First-principles data

Measurements on unstrained SiO2 (P3221) find a volume of 12.55 Å³/atom (diffraction). We ran PET-OMAD-S (machine-learned potential) on silicon(IV) oxide (space group Pna21, #33) (+1.2% uniaxial strain along [001]) and found that its volume is 15 Å³/atom. Experimentally, InSb (F-43m) has a volume of 33.85 Å³/atom (diffraction). When indium monoantimonide (space group P4/mmm, #123) is calculated with DFT-PBE, the volume is 28 Å³/atom. We ran WC on MgZrN2 (space group R-3m) and found that its volume is 11 Å³/atom. When Ni6FeMn (space group P4/mmm, #123) (+1.6% uniaxial strain along [001]) is calculated with PET-OMat-S (machine-learned potential), the volume is 11 Å³/atom. We ran DFT-PBEsol on Hf2MoRu3Si3 (space group Amm2) and found that its volume is 15 Å³/atom. We ran r2SCAN+rVV10 on V2NiS4 (space group C2/m, #12) and found that its volume is 15 Å³/atom. As measured, TiBO3 (R-3c) has a volume of 9.42 Å³/atom (diffraction). We ran AM05 on calcite-type titanium(III) borate and found that its volume is 9 Å³/atom. When MnY2BaO5 (space group Immm, #71) (-0.8% uniaxial strain along [100]) is calculated with PET-OMat-S (machine-learned potential), the volume is 15 Å³/atom. When Ni2PdPtSi4 (space group Pm, #6) (+0.8% biaxial strain in the (001) plane) is calculated with DFT (LDA), the volume is 13 Å³/atom. When CuPt (space group P-6m2, #187) is calculated with DFT-r2SCAN, the volume is 14 Å³/atom. When HfC (space group R3m) is calculated with MACE-MPA-0 (machine-learned potential), the volume is 16 Å³/atom. When NbTa2Si6 (space group C222, #21) is calculated with DFT-PBE, the volume is 15 Å³/atom.